We ran r²SCAN+rVV10 on C14H8Cl2CuO4 [P2_1/c, no. 14] and found that its Cl quadrupolar coupling constant CQ (absolute value) is 69.5 MHz and its position of the highest-frequency peak in the chlorine NQR spectrum is 34.8 MHz. We ran r²SCAN on BaPdZnIn [R3m, no. 160] and found that its unscreened intraband plasma energy is 4.28 eV, its minimum unscreened ħω_p over polarizations is 2.17 eV, its lowest plasmon energy is 2.85 eV, its width of the transparent window on the high-energy side of the plasmon is 0.00 eV, its quasi-static Q_LSPR (−ε1/ε2) at 633 nm is 0.88 and its total solar absorptance of an opaque surface is 39 %. We ran r²SCAN + spin-orbit coupling on Na5SnAs3 [P21/c] and found that its valence-band spin-splitting energy is 0.00 meV, its VB spin-splitting coefficient α is 0.00 eV Å, its magnitude of the conduction-band spin splitting is 0.00 meV and its SOC-induced spin-splitting parameter α (conduction band) is 0.00 eV Å. We ran r²SCAN on HfTi2Ni4As4 [Pm, no. 6] and found that its ħω_p is 0.94 eV, its √⟨v_F²⟩ is 1.68 ×10⁵ m/s, its ρ0 × λ is 105 ×10⁻¹⁶ Ω m², its smallest intraband plasma frequency is 0.68 eV, its max. plasma freq. is 1.20 eV and its figure of merit ρλ along the optimal transport axis is 72.6 ×10⁻¹⁶ Ω m². When RbBeSnCl5 [C2/c, no. 15] is calculated with r²SCAN+rVV10, the electron effective mass m* is 1.60 m0. When PbZnMnF6 [P-31c] is calculated with HSE06, the theoretical VBM–CBM gap is 4.5 eV. We ran r²SCAN on Sc3Pd2CuIn3 [P-62m] and found that its bulk modulus K is 103 GPa. We ran r²SCAN+rVV10 shifted to the HSE06 gap on Pt3TeS8 [R-3m] and found that its refractive index n (λ → ∞) is 3.95, its electronic dielectric constant is 15.6, its refractive index at 589 nm is 3.97, its optical birefringence (λ → ∞) is 0.798, its refractive-index anisotropy at 589 nm is 0.285 and its energy at which direct absorption first reaches 1 per micrometre is 0.74 eV. We ran r²SCAN on the 119Sn Mössbauer spectrum of Ag5Zn4Sn [P4/mmm] and found that its Sn isomer shift relative to CaSnO3 or SnO2 is 2.66 mm/s, its tin quadrupole splitting Δ is -0.50 mm/s, its principal EFG component Vzz at the Sn site is 6.04 ×10²¹ V/m² and its Sn quadrupolar asymmetry parameter ηQ is 0.00. When mercurous perrhenate [P2_1/c, no. 14] is calculated with r²SCAN+rVV10, the hole mass along the b-axis is 1.6 m0, the effective hole mass along a direction 5° from the a axis is 4.0 m0 and the effective mass of holes at 5° to the ab-plane normal is 29 m0. When Fr2US3 [C2/m] is calculated with r²SCAN+rVV10, the me* (DOS) is 6.8 m0, the effective DOS Nc (T = 300 K) is 4.5e+20 per cm³, the E(next same-spin CB) − E(lowest CB) is 0.06 eV, the ΔE from CBM to opposite-spin CBM is 1.01 eV, the hole effective mass mh* is 5.4 m0 and the m*_DOS,h is 7.2 m0. We ran r²SCAN on Pd4Au3Bi2 [C2/m, no. 12] and found that its minimum palladium–bismuth bond distance d_min is 2.80 Å, its shortest Au–Au distance is 2.81 Å and its minimum palladium–gold bond distance d_min is 2.87 Å. We ran r²SCAN on ZrCrP [Pnma, no. 62] and found that its magnetic moment per atom is 0.0 μB per atom. When Bi2ZnNiO6 [P2_1/c, no. 14] is calculated with r²SCAN+U, the ħω_p is 0.29 eV, the √⟨v_F²⟩ is 1.01 ×10⁵ m/s, the ρ0 × λ is 650 ×10⁻¹⁶ Ω m², the smallest intraband plasma frequency is 0.24 eV, the max. plasma freq. is 0.33 eV and the figure of merit ρλ along the optimal transport axis is 547 ×10⁻¹⁶ Ω m². When NbFe3B2 [Cmmm, no. 65] is calculated with r²SCAN, the magnetic moment per atom is 0.4 μB per atom. We ran r²SCAN+rVV10 on Bi3Te2Se [P-3m1] and found that its N(EF) is 0.028 per eV per atom. When Sc4Co3Ga [P4/mmm] is calculated with r²SCAN, the real part of the dielectric constant at a wavelength of 633 nm is 7.4 and the dielectric loss factor ε″ at 633 nm wavelength is 12. When NbRh6Sn [P4/mmm, no. 123] is calculated with r²SCAN, the abs. cross section per particle volume (small sphere in water, 400–700 nm) is 8.0 μm²/μm³ and the abs. cross section per particle volume (small sphere in water, 700–1350 nm) is 2.9 μm²/μm³. We ran r²SCAN on La2MgZrO [P4/mmm, no. 123] and found that its ħω_p is 2.74 eV, its √⟨v_F²⟩ is 3.08 ×10⁵ m/s, its ρ0 × λ is 21.8 ×10⁻¹⁶ Ω m², its smallest intraband plasma frequency is 2.72 eV, its max. plasma freq. is 2.79 eV and its figure of merit ρλ along the optimal transport axis is 20.8 ×10⁻¹⁶ Ω m². We ran r²SCAN on the 189Os nuclear gamma resonance (NGR) spectrum of Zr4Os2N [Fd-3m, no. 227] and found that its isomer shift δ at the Os site referred to the iridium-189 source is -1.38 mm/s. When C54-titanium disilicide is calculated with r²SCAN, the heat of formation is -0.5 eV per atom. Experiment gives TiSi2 (Fddd) a formation enthalpy of -160 kJ/mol, or -0.554 eV/atom (mass spectrometry). We ran r²SCAN+U+rVV10 on CuMg5Cl12 [C2/m, no. 12] and found that its hull distance is 13 meV per atom and its density is 2.58 g/cc. We ran r²SCAN+U+rVV10 on scacchite (manganese dichloride) and found that its Néel temperature TN is 7.6 K, its mean-field critical temperature is 13 K, its TCW is 9.3 K, its energy span of the magnon dispersion is 2.3 meV, its max. magnon speed is 0.19 km s⁻¹ and its minimum magnon velocity v_min is 0.10 km s⁻¹. In experiments on it, the Néel temperature is 1.96 K and the Curie-Weiss temperature is -3.3 K (by magnetisation measurements). When CaMg30CoO32 [P4/mmm] is calculated with r²SCAN+U, the heat of formation is -3.0 eV per atom.